First-principles data

When CdNa2Ge2S6 (space group #9) (r²SCAN-relaxed geometry) is calculated with mBJ, the calculated Eg (direct) is 3.46 eV.
When InLi (space group #227) is calculated with r2SCAN+D3, the vL is 3.71 km s⁻¹, the transverse sound velocity vt is 2.05 km s⁻¹ and the Debye temperature θD is 241 K.
When beryllium aluminium silicate (space group #192) is calculated with B3LYP, the volume is 12 Å³ per atom. Experimentally, it has a volume of 11.64 Å³/atom (diffraction).
When magnesium chromite (space group #63) is calculated with r2SCANh, the a is 2.840 Å, the b-axis lattice constant is 9.468 Å and the unit-cell edge length c is 9.650 Å. Experiment gives it a = 2.851, b = 9.489, c = 9.679 Å (powder, X-ray diffraction, on the paper's own axes).
When Cs2W3O12Te (space group #173) is calculated with BLYP, the a is 7.477 Å and the unit-cell edge length c is 13.293 Å. Measurements on it find a = 7.328, c = 12.408 Å (296 K, diffraction).
We ran RPBE on NaCrSi2O6 (space group C2/c) and found that its spin magnetic moment μS on the chromium atom is 2.41 μB. In experiments on NaCrSi2O6 (C2/c), the ordered moment is 2.3 μB (for Cr).
When dirubidium carbonate (space group #14) is calculated with HSE06+D3, the calculated VBM–CBM gap is 5.6 eV.
We ran MS2 on cadmium telluromolybdate (space group #113) and found that its calculated Eg (direct) is 3.42 eV. Measurements on CdMoTeO6 (P-421m) find a band gap of 3.59 eV (tetragonal).
When tetragonal cadmium diphosphide is calculated with HSE06 (remark: of the electrons alone, at long wavelengths), the refractive index (RI) is 2.86 and the optical anisotropy Δn is 0.0953. In the lab, it shows a refractive index of 3.281 (single crystal, at 632.8 nm, along c, 293 K).
We ran r²SCAN on cotunnite-type barium dihydride and found that its volume is 19 Å³ per atom. As measured, it has a volume of 18.54 Å³/atom (diffraction).
We ran PBE on tantalum(III) chloride (space group #12) and found that its calculated VBM–CBM gap is 0.4 eV.
We ran PBE0 on crednerite (MnCuO2) (lattice parameters and atomic positions from r2SCAN+U) and found that its calculated VBM–CBM gap is 2.6 eV.
When rock-salt HfN (space group Fm-3m) is calculated with revPBE, the bulk modulus is 255 GPa. In experiments on HfN (Fm-3m), the bulk modulus is 306 GPa (rock salt).
We ran optB88-vdW on Cr2GeC MAX phase (space group P63/mmc) and found that its bulk modulus is 182 GPa. Experiment gives it a bulk modulus of 182 GPa (MAX phase).
When ilmenite-type magnesium metatitanate is calculated with HSE06 (remark: of the electrons alone, at long wavelengths), the refractive index (RI) is 2.02 and the optical anisotropy Δn is 0.233. Experiment gives it a refractive index of 2.19 (geikielite (hexagonal), mean index).
We ran PBE on Ag2WO4 (space group Pnn2) (remark: the highest of several in any direction) and found that its νLO(Γ) is 859 cm^-1.
When rock-salt LaS (space group Fm-3m) is calculated with vdW-DF-cx, the elastic stiffness c33 is 222 GPa, the elastic stiffness c44 is 21.7 GPa and the elastic stiffness c66 is 21.7 GPa.
We ran LAK on cadmium silicon diphosphide chalcopyrite (r²SCAN-relaxed geometry) and found that its calculated VBM–CBM gap is 1.9 eV. In experiments on it, the band gap is 2.2 eV.
When TaPbSe2 (space group #187) is calculated with BEEF-vdW, the E_form is -0.6 eV/atom.
We ran PBE on YbVO4 (space group I41/amd) and found that its volume is 13 Å³ per atom. Measurements on it find a volume of 12.87 Å³/atom (diffraction).
We ran r2SCANh on defect chalcopyrite mercury selenogallate (space group #82) and found that its volume is 26 Å³ per atom.
We ran B3LYP on InSmBa2Te5 (space group #36) (remark: 4f levels left out) and found that its calculated VBM–CBM gap is 1.8 eV.
When bismuth zinc oxyborate (space group #32) is calculated with BEEF-vdW, the orientation-averaged shear modulus G is 44.7 GPa, the aggregate Young's modulus is 115 GPa, the isotropic transverse contraction ratio is 0.281, the elastic stiffness c11 is 152 GPa, the elastic stiffness c12 is 53.0 GPa and the elastic stiffness c13 is 57.3 GPa.
We ran PBE0 on chalcopyrite copper gallium ditelluride and found that its calculated VBM–CBM gap is 1.9 eV. When it is measured, the band gap is 1.24 eV (at about 300 K).
When Ba(IO3)2·H2O (space group C2/c) is calculated with HSEsol, the calculated Eg (direct) is 5.26 eV.
We ran PBE0 on CdYCsSe3 (space group #63) and found that its calculated VBM–CBM gap is 3.8 eV. When it is measured, the optical gap is 2.54 eV (for light along the 11.1 Å axis, at an unstated temperature, by optical absorption, on a single crystal).
We ran HSEsol on double perovskite WCoBa2O6 and found that its spin magnetic moment μS on the cobalt atom is 2.65 μB. Experimentally, it has an ordered moment of 2 μB (cubic double perovskite, rock-salt ordered, powder, for Co, 2 K, neutron diffraction).
When brownmillerite Co2Sr2O5 (space group #46) is calculated with B3LYP, the spin magnetic moment μS on the cobalt atom is 2.82 μB and the spin magnetic moment μS on the oxygen atom is 0.32 μB. When Co2Sr2O5 (Ima2) is measured, the ordered moment is 3.12 μB (for Co, give or take 0.13, the larger of two, on the octahedral site, at 10 K, by neutron diffraction, on a powder).
We ran PBE+D3 on alpha-hexaboron monoxide and found that its a is 5.363 Å and its unit-cell edge length c is 12.221 Å. When it is measured, a = 5.374, c = 12.331 Å (diffraction).
We ran r2SCAN+D3 on 2H-molybdenum(IV) selenide and found that its E_form is -0.8 eV/atom. Measurements on it find a formation enthalpy of -234.4 kJ/mol (298 K, fluorine combustion calorimetry).
We ran LC-ωPBE on Na3Sn2ClF6 (space group R-3c) (on the r2SCAN structure) and found that its calculated VBM–CBM gap is 9.2 eV. Measurements on it find an optical gap of 3.88 eV (UV-vis-NIR diffuse reflectance edge).
When AlHfAu2 (space group #225) is calculated with vdW-DF3-opt2, the volume is 18 Å³ per atom.